Calculated properties

Within r2SCAN+rVV10, monoclinic ZnCl2 is found to have a mean atomic volume of 23.9 Å³/atom. In experiments on it, the volume is 25.33 Å³/atom (diffraction).
NaTi3Bi5 (P6/mmm, no. 191) was studied in r2SCAN+rVV10, where its ħω_p equals 3.75 eV, its Fermi-surface rms average of vF equals 5.99 ×10⁵ m/s, its figure of merit ρ0λ equals 22.0 ×10⁻¹⁶ Ω m², its minimum plasma energy ħω_p equals 1.46 eV, its largest principal plasma frequency equals 4.48 eV and its ρλ product along the best axis equals 15.6 ×10⁻¹⁶ Ω m².
Within DFT (r2SCAN), CuAuO2 (C2/m, no. 12) is found to have a mean net atomic charge of Cu from Bader analysis of 1.30 e, a mean net atomic charge of Au from Bader analysis of 0.58 e and a mean net atomic charge of O from Bader analysis of -0.94 e.
Within DFT (r2SCAN), InHfIrO6 (P42nm, no. 102) is found to have an electron effective mass in the ab plane of 4.2 m_e.
Ba2HOAt (C2/m, no. 12) was studied in r2SCAN+rVV10, where its formation enthalpy equals -1.95 eV atom⁻¹.
ordered ScMg0.75Zn0.25 (P4/mmm, no. 123) was studied in DFT (r2SCAN), where its formation enthalpy equals -0.12 eV atom⁻¹.
Within DFT (r2SCAN), La2Ni16Al (R3m, no. 160) is found to have a saturation magnetization of 0.30 T and a degree of spin polarisation at the Fermi energy of -59 %.
Within r2SCAN+rVV10, FrBaNbS4 (P21/m) is found to have a Vzz(Fr) of 9.50 ×10²¹ V/m², an EFG asymmetry parameter η at the Fr site of 0.04, a Vzz(Ba) of -7.91 ×10²¹ V/m², an EFG asymmetry parameter η at the Ba site of 0.75, an abs(CQ) for Ba of 45.1 MHz and a maximum barium nuclear quadrupole resonance (NQR) frequency of 24.6 MHz.